r²SCAN+rVV10 predicts that ZnInGaTe4 (I-4, #82) has a maximum phonon frequency ω_max at the Gamma point (no NAC) of 211 cm-1, a phonon frequency ω of the strongest Raman-active mode with 120 < ω < 400 cm⁻¹ of 129 cm-1, a Raman scattering efficiency of the strongest peak in the 120–400 cm⁻¹ range of 3422.8 10⁻⁹ per cm and steradian, an integrated intensity of the strongest Raman peak between 120 and 400 cm⁻¹ relative to the whole spectrum of 13 % and a total Raman scattering efficiency in the 120–400 cm⁻¹ range (excluding LO modes) of 6929.9 10⁻⁹ per cm and steradian. r2SCAN predicts that CaPtGe2 (Immm) has a maximum phonon frequency ω_max at the Gamma point (no NAC) of 266 cm-1, a lowest optical phonon frequency of 59 cm-1 and a frequency of Ca vibrating in phase with its periodic images of 175.8 cm-1. r2SCAN predicts that BaPd2SbAs (I4/mmm) has a maximum phonon frequency ω_max at the Gamma point (no NAC) of 186 cm-1, a lowest optical phonon frequency of 56 cm-1 and a frequency of Ba vibrating in phase with its periodic images of 92.7 cm-1. r²SCAN+U predicts that BaCu4TiO(PO4)4 (P42_12, #90) has a maximum phonon frequency ω_max at the Gamma point (no NAC) of 1161 cm-1, a strongest IR peak intensity normalized to the sum of all IR intensities of 36 %, a band strength A of the most intense infrared absorption of 7649 km/mol per formula unit, a total IR intensity per unit volume of 63.90 km/mol per Å³ and a strongest IR peak wavenumber of 1027 cm-1. r²SCAN+U predicts that GdCrF6 (R-3, #148) has a maximum phonon frequency ω_max at the Gamma point (no NAC) of 609 cm-1, a strongest IR peak intensity normalized to the sum of all IR intensities of 50 %, a band strength A of the most intense infrared absorption of 1452 km/mol per formula unit, a total IR intensity per unit volume of 23.99 km/mol per Å³ and a strongest IR peak wavenumber of 498 cm-1. r²SCAN+U predicts that CuMg14ZnO16 (Pmmm, #47) has a maximum phonon frequency ω_max at the Gamma point (no NAC) of 627 cm-1, a strongest IR peak intensity normalized to the sum of all IR intensities of 27 %, a band strength A of the most intense infrared absorption of 5202 km/mol per formula unit, a total IR intensity per unit volume of 64.52 km/mol per Å³ and a strongest IR peak wavenumber of 391 cm-1. Measurements on CdCO3 (R-3c) find a highest zone-centre phonon of 1393 cm⁻¹ (powder, Raman at ambient conditions). r²SCAN+rVV10 predicts that calcite-type CdCO3 has a maximum phonon frequency ω_max at the Gamma point (no NAC) of 1408 cm-1, a phonon frequency ω of the strongest Raman-active mode with 120 < ω < 400 cm⁻¹ of 278 cm-1, a Raman scattering efficiency of the strongest peak in the 120–400 cm⁻¹ range of 65.6 10⁻⁹ per cm and steradian, an integrated intensity of the strongest Raman peak between 120 and 400 cm⁻¹ relative to the whole spectrum of 42 % and a total Raman scattering efficiency in the 120–400 cm⁻¹ range (excluding LO modes) of 81.2 10⁻⁹ per cm and steradian. r²SCAN+U gives tetragonal CuCr2O4 (I4_1/amd, #141) a maximum phonon frequency ω_max at the Gamma point (no NAC) of 646 cm-1, a strongest IR peak intensity normalized to the sum of all IR intensities of 33 %, a band strength A of the most intense infrared absorption of 1499 km/mol per formula unit, a total IR intensity per unit volume of 64.19 km/mol per Å³ and a strongest IR peak wavenumber of 486 cm-1. r2SCAN predicts that Cu12Al3Si (P4/mmm, #123) has a maximum phonon frequency ω_max at the Gamma point (no NAC) of 305 cm-1, a lowest optical phonon frequency of 77 cm-1 and an RMS phonon frequency of 200.7 cm-1. r2SCAN predicts that Sc3Zr2In3 (Immm, #71) has a maximum phonon frequency ω_max at the Gamma point (no NAC) of 239 cm-1, a lowest optical phonon frequency of 78 cm-1 and an RMS phonon frequency of 153 cm-1. r²SCAN+U predicts that Rb4CuSi2O7 (P-1, #2) has a maximum phonon frequency ω_max at the Gamma point (no NAC) of 1013 cm-1, a strongest IR peak intensity normalized to the sum of all IR intensities of 23 %, a band strength A of the most intense infrared absorption of 1420 km/mol per formula unit, a total IR intensity per unit volume of 24.13 km/mol per Å³ and a strongest IR peak wavenumber of 995 cm-1. r2SCAN gives BaPd2Sb2 (P4/nmm, #129) a maximum phonon frequency ω_max at the Gamma point (no NAC) of 154 cm-1 and a lowest optical phonon frequency of -23 cm-1.